Q: What does rev-vdW-DF2 give for Ba1 Br1 Cl1(100) surface (P4/nmm, #129) (9.9 Å thick) (remark: doubtful: it includes the strain energy of another functional's geometry)?
A: The surface energy is 0.32 J/m².

Task: estimate the GGA-PBEsol result for a film with its surfaces parallel to the (001) planes of indium metal (t ≈ 11 Å, outermost In atoms replaced with Cu) (remark: doubtful: the k-mesh, or the interpolation on it, may be too coarse).
Answer: density of states within about 0.2 eV of the Fermi level 0.403 states/eV per atom

Task: estimate the MACE-MPA-0 (machine-learned potential) result for Pb6 Se1 Te5 (P-3m1, #164).
Answer: formation energy -0.45 eV per atom

Task: estimate the GGA-PBEsol result for Fe1 Mo1 Pt2 (P4/mmm, #123).
Answer: net magnetic moment 0.82 μB per atom

Q: What does r²SCAN give for lutetium nickel borocarbide(100) surface (I4/mmm, #139) (3.4 Å thick)?
A: The density of states within about 0.2 eV of the Fermi level is 0.490 states/eV per atom.

Task: estimate the GGA-PBE result for Si5GeN8 (I-4).
Answer: calculated band gap 3.55 eV

Q: What does PBE+D3(BJ) give for a freestanding sheet of δ-gallium monoselenide (1L)?
A: The ionization potential is 5.83 eV.
In the lab, GaSe (P-6m2) shows an ionisation energy of 5.4 eV (ultraviolet photoemission in ultrahigh vacuum).

Q: What does r²SCAN give for Nb_Ti (site 1 of 2) in Hf1 Se8 Ti2 Zr1 (Pmm2, #25) (sublattice concentration 1/4) (remark: doubtful: it includes the strain energy of another functional's geometry)?
A: The substitution energy is 1.47 eV.

Q: What does GGA-PBE give for AuGaGeTeSe3 (P1)?
A: The mean distance from Te to its 3 nearest neighbours is 2.670 Å.

Task: estimate the GGA-PBE result for the (010) surface of IrIn2 (Fddd) (10.0 Å film).
Answer: mean distance to the nearest neighbour 2.716 Å, distance between the film's outermost nuclei 9.459 Å and shortest distance between two atoms 2.642 Å

Task: estimate the GGA-PBEsol result for a neutral Sn vacancy (10-fold site) in Pt2Sn3 (P63/mmc) (30-atom cell) (remark: doubtful).
Answer: density of states within about 0.4 eV of the Fermi level 0.360 states/eV per atom

Q: What does GGA-PBEsol give for neutral F_i in diamond (carbon) (54-atom supercell, referenced to the pure elements)?
A: The formation energy is 12.15 eV.

Q: What does r2SCAN+rVV10 give for C5 Hf2 Ta3(110) surface (I4/mmm, #139) (4.5 Å thick) (remark: doubtful: it includes the strain energy of another functional's geometry)?
A: The surface energy is 2.21 J/m².

Q: What does r²SCAN give for Li3 Mg2(110) surface (C2/m, #12) (9.1 Å thick) (remark: doubtful: it includes the strain energy of another functional's geometry)?
A: The surface energy is 0.69 J/m².

Task: estimate the GGA-PBE result for Ag1 Bi1 S1(010) surface (Pnma, #62) (4.4 Å thick).
Answer: ionization potential 5.05 eV

Q: What does HSE06@PBE give for a freestanding sheet of Bi2 S6 Sb1 Y1 (Cm, #8) (1L) (remark: doubtful)?
A: The ionization potential is 6.26 eV.